Calculations on the SnCuPt$_{4}$(010) surface (C2/m, No. 12) (9.4 Å thick) with DFT-LDA yield a work function Φ of 5.5 eV.

With HSE06+D3, we obtain for Bi2OS2 (C2/m) a calculated direct band gap of 2.204 eV. As measured, Bi2OS2 (P4/nmm) has an optical gap of 0.99 eV (from a Tauc plot that assumes a direct transition, at an unstated temperature, by diffuse reflectance, on a powder).

With MACE-MPA-0 (machine-learned potential), we obtain for Pd$_{5}$Hf$_{3}$ (P4/mmm, No. 123) a ΔE$_{f}$ of -0.8 eV atom⁻¹.

Calculations on a neutral missing Ag atom ($\mathrm{v_{Ag}}$) in SnAg$_{2}$SiTe$_{4}$ (Fmm2, No. 42) (32-atom supercell, referenced to the pure elements) with DFT-LDA (remark: doubtful: it includes the strain energy of another functional's geometry) yield an E$_{f}$ of 0.2 eV.